First-principles data

PBE run on Ni3AgCu2Sn2 (space group Pmm2, No. 25) finished: ΔHf = -0.03 eV/atom
TPSS run on CoNiCuAl3 (space group P3m1, No. 156) (remark: doubtful: it includes the strain energy of another functional's geometry) finished: ΔHf = -0.48 eV/atom
r²SCAN run on Sr2HfPbO6 (space group C2/m, No. 12) finished: ΔHf = -2.84 eV/atom
PBEsol run on KO (space group P-62m, No. 189) finished: ΔHf = -1.11 eV/atom [lab value: K2O2 (Cmce): formation enthalpy -494.1 kJ/mol, or -1.28 eV/atom (298.15 K)]
r²SCAN run on GaGe3 (space group Fm-3m, No. 225) finished: ΔHf = 0.49 eV/atom
MS2 run on W4N3 (space group I4/mmm, No. 139) (remark: doubtful: it includes the strain energy of another functional's geometry) finished: ΔHf = 0.12 eV/atom
SevenNet-l3i5 (machine-learned potential) run on SnSi3O8 (space group P3, No. 143) finished: ΔHf = -2.40 eV/atom
BLYP run on SrZnVO4 (space group I4mm, No. 107) (remark: doubtful: it includes the strain energy of another functional's geometry) finished: ΔHf = -2.33 eV/atom
PBE run on SrMgHfTiO6 (space group Pmmm, No. 47) finished: ΔHf = -2.85 eV/atom
PBEsol run on ZrMoWTiO8 (space group Pm, No. 6) finished: ΔHf = -2.54 eV/atom
SCAN run on CoB (space group Pnma) (remark: doubtful: it includes the strain energy of another functional's geometry) finished: ΔHf = -0.32 eV/atom
PET-MAD-S 1.6 (machine-learned potential) run on Ta2W3 (space group Fmmm, No. 69) finished: ΔHf = -0.05 eV/atom
r²SCAN run on W2S3Se (space group P3m1, No. 156) (remark: doubtful: it includes the strain energy of another functional's geometry) finished: ΔHf = -0.84 eV/atom
SevenNet-l3i5 (machine-learned potential) run on HfTiO4 (space group P-4m2) finished: ΔHf = -3.16 eV/atom [lab value: HfTiO4 (orthorhombic alpha-PbO2 type, disordered, Pbcn): formation enthalpy -2034 kJ/mol, or -3.513 eV/atom (powder, 298 K, oxide-melt solution calorimetry with tabulated oxide enthalpies)]
MACE-MPA-0 (machine-learned potential) run on LuNi5 (space group P6/mmm, No. 191) finished: ΔHf = -0.35 eV/atom
PBEsol run on ZrTa3Si4 (space group Pmm2, No. 25) (remark: doubtful: it includes the strain energy of another functional's geometry) finished: ΔHf = -0.37 eV/atom